At the PBEsol level, AlB2-type titanium diboride ([1-100] axis strained uniaxially by +1.2%) shows a cell volume per atom of 8.4 Å3/atom. As measured, unstrained TiB2 (P6/mmm) has a volume of 8.59 Å³/atom (diffraction).

According to LDA, ordered Cd0.5Mg0.5Se [P3m1] has a cell volume per atom of 26.3 Å3/atom.

According to PBEsol, fluorite-type barium fluoride has an arithmetic mean of the Voigt and Reuss shear moduli of 26.05 GPa, a polycrystalline Young's modulus (Hill) of 68.59 GPa, a second-order elastic constant C11 of 96.59 GPa, a second-order elastic constant C12 of 45.24 GPa, a second-order elastic constant C44 of 26.30 GPa and an ω_max(Γ) of the simulation cell of 318.9 cm^-1. When it is measured, the shear modulus is 25 GPa (cubic, polycrystal, 293 K), the Young's modulus is 65 GPa, the C11 is 91.99 GPa (single crystal, 298 K), the C12 is 41.57 GPa (single crystal, 298 K) and the C44 is 25.3 GPa (frankdicksonite, single crystal, 298 K).

According to r2SCAN, β-cristobalite silica [I-42d] (ε_biax = -1.5% in the (110) plane) has an a of 4.931 Å, a lattice constant c of 7.215 Å, a volumetric mass density of 2.275 g/cm^3, an avg. NN distance r_NN of 1.612 Å, a d_min(O–first shell) of 1.612 Å and a maximum distance from O to its first-shell neighbors of 1.612 Å. When unstrained SiO2 (α) is measured, the density is 2.6 g/cm³. When unstrained SiO2 (β-cristobalite, I-42d) is measured, a = 5.07, c = 7.17 Å.

According to PET-OMat-S (machine-learned potential), InAl2PAs2 [P3m1] (-0.75% uniaxial strain along [1-100]) has a lattice thermal conductivity (κ_xx + κ_yy + κ_zz)/3 at 300 K of 15.87 W/m·K, a κ_L (⊥ c, 300 K) of 18.99 W/m·K, a phonon thermal conductivity along the c-axis at 300 K of 9.635 W/m·K and a lattice thermal conductivity (κ_xx + κ_yy + κ_zz)/3 at 300 K with one isotope per element of 15.88 W/m·K.

According to PBEsol, hcp scandium has a bulk resistivity × MFP, basal plane of 13.60 10⁻¹⁶ Ω m² and a ρλ along the c-axis of 5.096 10⁻¹⁶ Ω m².

According to PBE+D3(BJ), MgZnF4 [I41md] (remark: doubtful) has a hole conductivity effective mass (directional harmonic mean) of 2.882 mₑ.

At the r2SCAN level, AlB2-type MgB2 [P6/mmm] shows a phonon-limited in-plane resistivity ρ_ab at 300 K of 6.655 uOhm cm, a c-axis electron-phonon resistivity at 300 K of 6.378 uOhm cm, an electron-phonon interaction constant lambda of 0.684 and an electronic mean free path at T = 300 K of 18.37 nm. Measurements on it find a resistivity of 14.4 μΩ cm (polycrystal, 300 K, fully dense, minor MgO, four-probe), a resistivity of 9.6 μΩ cm (polycrystal, 300 K) and an electron–phonon coupling constant of 0.9 (by McMillan's formula, from measured Tc and average phonon energy, mu* = 0.1 assumed).

At the PBEsol level, fluorite-type strontium chloride [Fm-3m] shows an arithmetic mean of the Voigt and Reuss shear moduli of 14.90 GPa, a polycrystalline Young's modulus (Hill) of 39.56 GPa, a second-order elastic constant C11 of 72.92 GPa, a second-order elastic constant C12 of 20.92 GPa and a second-order elastic constant C44 of 10.08 GPa. When SrCl2 (Fm-3m) is measured, the shear modulus is 14.41 GPa (fluorite, 298 K, Hill average of single-crystal constants, Brillouin scattering elastic constants), the C11 is 70.2 GPa (195 K, ultrasonic pulse echo), the C12 is 16.4 GPa (195 K, ultrasonic pulse echo) and the C44 is 9.72 GPa (195 K, ultrasonic pulse echo).

According to PBEsol, GaBAs2 [P-4m2] (remark: without LO-TO splitting) has a top zone-centre optical mode of 621 cm^-1.

At the PET-MAD-S 1.6 (machine-learned potential) level, Sr2PBr [R-3m] shows a cell volume per atom of 31.8 Å3/atom.

At the PBEsol level, TaMoN2 [P-6m2] shows a product of resistivity and electron mean free path, averaged over directions of 8.734 10⁻¹⁶ Ω m², a bulk resistivity × MFP, basal plane of 9.086 10⁻¹⁶ Ω m², a ρλ along the c-axis of 8.107 10⁻¹⁶ Ω m², a Poisson's ratio (Voigt–Reuss–Hill average) of 0.271, a longitudinal sound speed in the polycrystalline material of 7.147 km s⁻¹ and an isotropic aggregate V_S of 4.008 km s⁻¹.